Computed values

We ran HSEsol on hexagonal W<sub>2</sub>MoSe<sub>4</sub>Te<sub>2</sub> (P-6m2) and found that its calculated E<sub>g</sub> is 1.16 eV.

We ran MACE-MPA-0 (machine-learned potential) on cubic YPtSn (F-43m) and found that its polycrystalline longitudinal sound velocity is 3.066 km/s, its transverse acoustic velocity v<sub>T</sub> in polycrystalline form is 1.353 km/s and its Debye temperature from elastic constants is 155.2 K.

When Cs2MoBr5I (I4mm) (-1.5% biaxial strain in the (001) plane) is calculated with DFT (r2SCAN), the magnetic moment per atom is 0.22 Bohr magnetons per atom.

When orthorhombic Fe<sub>5</sub>PtPdNi<sub>3</sub> (Amm2) is calculated with DFT (r2SCAN), the cell volume per atom is 12.3 Å^3/atom.

When monoclinic C<sub>7</sub>H<sub>8</sub>Se (P2<sub>1</sub>) is calculated with r2SCAN+D3(BJ), the shortest H nearest-neighbour distance is 1.082 Å and the d<sub>max</sub> from H to its first coordination shell is 1.473 Å.

When rhombohedral La<sub>2</sub>GaTe (R-3m) is calculated with PET-MAD-S 1.6 (machine-learned potential), the Voigt–Reuss–Hill shear modulus is 19.81 GPa, the Hill-averaged Young's modulus is 52.65 GPa, the energy per atom referenced to the Cmcm structure is 103.3 meV atom⁻¹, the isotropic Poisson ratio (VRH) is 0.329, the polycrystalline longitudinal sound velocity is 3.606 km/s and the transverse acoustic velocity v<sub>T</sub> in polycrystalline form is 1.820 km/s.

We ran DFT (r2SCAN) on Zr4NbGa3 (I4/mmm) and found that its cell volume per atom is 19.1 Å^3/atom.

We ran SCAN on K2Li2HfS4 (C2/m) (on the lattice of K2Li2HfSe4) and found that its calculated E<sub>g</sub> is 2.01 eV.

When monoclinic Cd<sub>2</sub>HgS<sub>3</sub> (Cc) is calculated with PET-OMat-S (machine-learned potential), the Voigt–Reuss–Hill shear modulus is 17.45 GPa, the Hill-averaged Young's modulus is 47.08 GPa, the isotropic Poisson ratio (VRH) is 0.349, the polycrystalline longitudinal sound velocity is 3.709 km/s, the transverse acoustic velocity v<sub>T</sub> in polycrystalline form is 1.787 km/s and the Debye temperature from elastic constants is 200.8 K.

When tetragonal dimolybdenum carbide (I4/mcm) is calculated with DFT (r2SCAN), the cell volume per atom is 11.7 Å^3/atom.

We ran HISS on triclinic C<sub>6</sub>H<sub>8</sub>N<sub>10</sub>O<sub>10</sub> (P-1) (P = 3 GPa) and found that its calculated smallest direct gap is 3.736 eV.

When monoclinic C<sub>22</sub>H<sub>14</sub>N<sub>2</sub> (P2<sub>1</sub>/c) (P = 3 GPa) is calculated with r2SCAN+D3(BJ)-ATM, the cell volume per atom is 8.0 Å^3/atom. Measurements on C22H14N2 (P21/c) at ambient pressure find a volume of 9.59 Å³/atom (293 K, diffraction).

When Zr3Hf2TiGe2P (Ama2) is calculated with optPBE-vdW (remark: doubtful: it includes the strain energy of another functional's geometry), the formation energy per atom is -0.85 eV/atom.

We ran DFT-PBEsol on orthorhombic GaAl<sub>4</sub>AsSb<sub>4</sub> (Imm2) (P = 3 GPa) and found that its cell volume per atom is 26.6 Å^3/atom.

We ran hybrid DFT (HSE06) on monoclinic SrCaSnPbTe<sub>4</sub> (P2/m) (+3% strain applied along the [010] axis) and found that its cell volume per atom is 34.9 Å^3/atom.

When rhombohedral Pt<sub>6</sub>Ga<sub>8</sub>Si (R-3) is calculated with hybrid DFT (HSE06), the formation energy per atom is -0.73 eV/atom.